CGe4Si7 (space group Cm, no. 8) / r2SCAN / transverse acoustic velocity v_T in polycrystalline form 4.280 km s⁻¹ / Debye temperature from elastic wave velocities 527.6 K
NaLiY2S4 (space group P1, no. 1), P1 atomic arrangement / MACE-MPA-0+D3(BJ) (machine-learned potential) / transverse acoustic velocity v_T in polycrystalline form 3.300 km s⁻¹ / Debye temperature from elastic wave velocities 397.0 K
SrHgPBr (space group Pmm2, no. 25) / PBE+D3(BJ) / transverse acoustic velocity v_T in polycrystalline form 1.513 km s⁻¹ / Debye temperature from elastic wave velocities 162.8 K
GaBP2 (space group R3m, no. 160) / PBE / transverse acoustic velocity v_T in polycrystalline form 4.542 km s⁻¹ / Debye temperature from elastic wave velocities 591.8 K
ZrSe2 (space group I41/amd) / rVV10 / transverse acoustic velocity v_T in polycrystalline form 2.393 km s⁻¹ / Debye temperature from elastic wave velocities 263.1 K
ZrVMo2 (space group P2/m, no. 10) / PBEsol / transverse acoustic velocity v_T in polycrystalline form 2.422 km s⁻¹ / Debye temperature from elastic wave velocities 323.2 K
cubic PTO, Pmmm initial structure / PBE / transverse acoustic velocity v_T in polycrystalline form 3.362 km s⁻¹ / Debye temperature from elastic wave velocities 480.3 K; vs measured: PbTiO3 (P4mm): Debye temperature = 337 K (polycrystal, calorimetric, specific heat)
Ga3N2As (space group Imm2, no. 44) / PBEsol / transverse acoustic velocity v_T in polycrystalline form 3.426 km s⁻¹ / Debye temperature from elastic wave velocities 466.0 K
Cu (copper) / PBE / transverse acoustic velocity v_T in polycrystalline form 2.444 km s⁻¹ / Debye temperature from elastic wave velocities 358.5 K; vs measured: transverse speed of sound = 2.3 km/s (rolled), Debye temperature = 315 K (3-layer polytype, calorimetric, Debye curve matched to heat capacity at half of 3R)
Al5InP6 (space group P31m, no. 157) / PBEsol / transverse acoustic velocity v_T in polycrystalline form 3.829 km s⁻¹ / Debye temperature from elastic wave velocities 459.5 K
Al2PAs (space group R3m) / PBEsol / transverse acoustic velocity v_T in polycrystalline form 3.724 km s⁻¹ / Debye temperature from elastic wave velocities 442.7 K
BaSrZrSnO6 (space group P42/mmc, no. 131) / rigid-ion Morse (force field) / transverse acoustic velocity v_T in polycrystalline form 3.880 km s⁻¹ / Debye temperature from elastic wave velocities 530.9 K
NbAl (space group Cmmm, no. 65) / PBEsol / transverse acoustic velocity v_T in polycrystalline form 3.550 km s⁻¹ / Debye temperature from elastic wave velocities 462.8 K
Zr3GeO8 (space group P2/m) / PBE / transverse acoustic velocity v_T in polycrystalline form 4.199 km s⁻¹ / Debye temperature from elastic wave velocities 605.0 K
SiO2 (space group P6222) / PBE / transverse acoustic velocity v_T in polycrystalline form 3.541 km s⁻¹ / Debye temperature from elastic wave velocities 494.7 K; vs measured: transverse speed of sound = 4.015 km/s (β-quartz, single crystal, 1000 K, Hill average from single-crystal constants, resonance); SiO2 (amorphous): Debye temperature = 494 K (from elastic constants, calculated from average sound velocity)
SnSi3O8 (space group Immm) / PBEsol / transverse acoustic velocity v_T in polycrystalline form 5.404 km s⁻¹ / Debye temperature from elastic wave velocities 861.1 K